Computed values

1. CaHfRu6B4 in Pmmm, (001) facet: RPBE adsorption energy of whole N2 in RPBE -1.12 eV
2. Y2NiGaGe5 in Amm2: DFT-r2SCAN formation energy -0.55 eV/atom
3. Er3Si5 in P-62m: DFT-r2SCAN formation energy -0.70 eV/atom
4. Cs7MnPd4I24 in Cm: HSEsol largest atomic moment 4.50 μB, magnetisation 0.04 T
5. Pd6P in P21/c, (010) surface: DFT-r2SCAN work function 4.91 eV
6. BaSr3Zr4O12 in P4/mmm: DFT-r2SCAN formation energy -3.56 eV/atom
7. MgHf4N5 in I4/m: DFT-r2SCAN (remark: 96% if the elements aren't told apart) share of the equilibrium shape on its main form of face 63 %
8. Y6C2N in C2/m, (10-1) facet: r²SCAN+D4 surface energy 1.32 J/m2
9. CsBiS2 in R-3m: r²SCAN+rVV10 net magnetic moment 0.00 μB/atom
10. Ca3Al3SbSi2O14 in P321, point defect H_i: r²SCAN, against HSE06's band edges defect's donor level, below the conduction-band bottom 1.34 eV, defect's deepest level, from the nearer band edge 1.34 eV, defect's acceptor level, above the valence-band top 4.66 eV, formation energy of interstitial H⁺ at the valence-band top, from H2 gas -2.51 eV
11. YHf2N3 in P-3m1: DFT-r2SCAN density 10.88 g/cm³, energy above competing phases 17 meV/atom, cohesive energy 7.18 eV/atom, states at Fermi level 0.25 per eV per atom
12. Mg2NbN3 in C2/c: r²SCAN+rVV10 net magnetic moment 0.00 μB/atom
13. ZrTi12Sn3O32 in C2, (10-1) facet: DFT-r2SCAN surface energy 1.61 J/m2
14. Ti5Sn3 in P63/mcm: RPBE adsorption energy of H by RPBE -1.19 eV
15. GaAl3Sb4 in P-43m: r²SCAN+rVV10 density 4.56 g/cm³, energy above competing phases 1 meV/atom, cohesive energy 3.40 eV/atom
16. Sr2Ga2O5 in Ima2: G0W0 with spin-orbit coupling calculated band gap 4.16 eV
17. Pr2Ni12Ge7 in P-6: DFT-r2SCAN density 8.51 g/cm³, energy above competing phases 24 meV/atom, states at Fermi level 0.48 per eV per atom
18. BaCa3Ti4O12 in I4mm: r²SCAN+rVV10 net magnetic moment 0.00 μB/atom
19. Fe4Ge in I4/m: DFT-r2SCAN volume 12.2 Å³/atom
20. Ti7ReCo16Ge8 in Fm-3m: DFT-r2SCAN shear modulus 93 GPa, Young's modulus 243 GPa
21. TaPt3 in P2_1/m: DFT-r2SCAN shear modulus 111 GPa, Young's modulus 294 GPa
22. V10Ge3Si3 in Fmm2, (010) facet: DFT-r2SCAN surface energy 2.18 J/m2
23. MgZn2S3 in Cc: a hybrid's calculation of manganese's light (HSE06 ΔSCF on r²SCAN+U's structure, scaled to measurement) energy of Mn²⁺'s emission 2.161 eV
24. AgPtO2 in P2/m: DFT-r2SCAN bulk modulus 143 GPa
25. In6S7 in P2_1/m: DFT-HSE06 calculated least direct gap 0.69 eV; vs experiment: band gap 0.75 eV (intrinsic dark conductivity)
26. Ti4V3Mn5 in Amm2, (013) facet: DFT-r2SCAN surface energy 2.23 J/m2
27. Y6WO12 in R-3: HSEsol calculated band gap 4.64 eV
28. Ga4As3P in P-43m, point defect Mn_Ga: r²SCAN, against HSE06's band edges defect's acceptor level, above the valence-band top 0.18 eV, defect's deepest level, from the nearer band edge 0.18 eV
29. BaZr(BO3)2 in R-3c: DFT-r2SCAN formation energy -3.18 eV/atom
30. Pd4Si in Cmmm, (110) facet: DFT-r2SCAN surface energy 1.47 J/m2
31. Ni2In-type Zr2Al, (10-12) facet: DFT-r2SCAN surface energy 1.85 J/m2
32. Sb4As3 in R-3m: r²SCAN+rVV10 formation energy 0.01 eV/atom